First-principles data

[r2SCAN] Ti3TaNb2Ru6 (P-3m1), (10-10) surface, 7.6 Å film: computed band gap = 0.00 eV
[r2SCAN] MgB4 (Pnma), (001) face, 3.7 Å film: surface formation energy = 2.28 J/m²
[PET-OMat-S (machine-learned potential)] D023 ZrAl3 (I4/mmm), (100) face, 8.0 Å film: surface formation energy = 1.60 J/m²
[PBEsol] CaTiSb2 (R3m), (11-20) surface, 4.0 Å film: electron affinity = 3.96 eV
[HSE06] Sc2S3 (C2/c): computed max. energy gap near EF = 1.946 eV, computed electronic gap between occupied and empty levels = 1.946 eV [experimental value: Sc2S3 (Fddd): band gap 2.8 eV]
[HSE06] LaZnAs2 (P4/nmm), (100) surface, 6.1 Å film: electronic density of states near the Fermi level (within about 0.2 eV) = 0.266 states/eV per atom
[HSE06] CaGa3Al (I4mm), (100) surface, 13.0 Å film: computed band gap = 0.00 eV
[PBEsol] Ca5Au2 (C2/c), (001) face, 11.4 Å film: electronic density of states near the Fermi level (within about 0.2 eV) = 0.795 states/eV per atom
[HSE06] Cs2LiMnO4 (Cmc21), Re substitutional on Mn (Re_{Mn}), 1 in 4: unit cell dimension a = 5.936 Å, lattice parameter b = 12.48 Å, lattice constant c = 8.320 Å, average bond length at the dopant site (4 nearest neighbors) = 1.806 Å, volumetric strain based on volume per atom = 2.059 %
[r2SCAN] HfZr2Cu (P4/mmm), Ta substitutional on Hf (Ta_{Hf}), 1 in 8: electronic density of states near the Fermi level (within about 0.4 eV) = 0.853 states/eV per atom
[LDA] Ca3Ru4Ge4 (I-43m): electronic density of states near the Fermi level (within about 0.4 eV) = 0.547 states/eV per atom
[PBEsol] anatase-type TaNO: atomic volume = 13.0 Å3/atom [experimental value: TaNO (P21/c): volume 10.76 Å³/atom (diffraction)]
[LDA] HfTiTe2 (P-62m) (remark: doubtful: it includes the strain energy of another functional's geometry): energy relative to the composition-weighted average of TiTe and HfTe in their P-6m2 forms = 19.97 meV/atom
[MACE-MPA-0 (machine-learned potential)] Mo3Cu (Pm-3n): polycrystalline shear modulus in the Voigt-Reuss-Hill approximation = 97.27 GPa, modulus of elasticity (Hill average) = 262.4 GPa, stiffness matrix element C11 = 467.4 GPa, stiffness matrix element C12 = 200.8 GPa, stiffness matrix element C44 = 78.59 GPa, maximum phonon frequency at Γ (simulation cell) = 200.9 1/cm
[r2SCAN] MgZnPb4Sn4Te10 (Pm) (remark: doubtful: it includes the strain energy of another functional's geometry): ΔEf = -0.40 eV atom⁻¹
[r2SCAN] Zr5TiO8 (Cmmm): ΔEf = -3.06 eV atom⁻¹
[HSE06] LaTa4O12 (Im-3m), Sb substitutional on Ta (Sb_{Ta}), 1 in 8: energy of substitution = 5.82 eV
[r2SCAN] CsYIn2Br6 (R3), S substitutional on Br (S_{Br}) (site 1 of 2), 1 in 18: total magnetic moment per cell = 1 μB, largest single-site spin moment (m_max) = 0.240 μB
[PBEsol] BeCN2, thin film exposing the (100) face, about 9 Å thick (on the ordered crystal's own axes): ionization energy = 6.09 eV
[GW (G0W0 from PBEsol)] ZnInPSe (R3m): computed band gap = 1.52 eV
[PET-OMat-S (machine-learned potential)] CsKC2 (Pnma), (010) face, 11.7 Å film: surface formation energy = 0.23 J/m²
[DD-RSH-CAM] rhombohedral YOCl, Te substitutional on Cl (Te_{Cl}), 1 in 8: computed max. energy gap near EF = 2.894 eV, computed electronic gap between occupied and empty levels = 0.000 eV, total magnetic moment per cell = 1 μB
[HISS] Pt2CuAl (P4/mmm), Mn substitutional on Pt (Mn_{Pt}), 1 in 16: electronic density of states near the Fermi level (within about 0.4 eV) = 0.172 states/eV per atom, spin polarization near EF = -6.53 %, total magnetic moment per cell = 4.613 μB, largest single-site spin moment (m_max) = 4.421 μB
[PBEsol] TiTaNb2Co8 (P-4m2), Sc substitutional on Nb (Sc_{Nb}), 1 in 4 (remark: doubtful): total magnetic moment per cell = 4.559 μB
[rev-vdW-DF2] GeTe, As substituting for Te (2-fold site) in a sheet, 1 in 16: E_vac − EF = 4.72 eV
[PBEsol] BaSe3 (Cmcm), (001) face, 14.6 Å film: computed band gap = 0.43 eV [experimental value: bulk BaSe3 (P-421m): band gap 1.6 eV (powder, optical absorption edge)]
[PBEsol] Au8Ag3In2 (Cmmm), (110) surface, 7.0 Å film: electronic density of states near the Fermi level (within about 0.2 eV) = 0.368 states/eV per atom
[r2SCAN] Na2InGaSe4 (I-4), (100) face, 16.8 Å film: ionization energy = 5.86 eV
[HSE12] Zr3RuO (Cmcm), (110) surface, 9.4 Å film: computed band gap = 0.00 eV
[OFR2] TlCdSb (Pnma): electronic density of states near the Fermi level (within about 0.4 eV) = 0.118 states/eV per atom
[rVV10] NbWS2Se2 (C2/m), isolated sheet, 1 layer (remark: doubtful): E_vac − EF = 5.72 eV
[TPSS] Ca2NbN3 (C2/c): computed band gap = 1.20 eV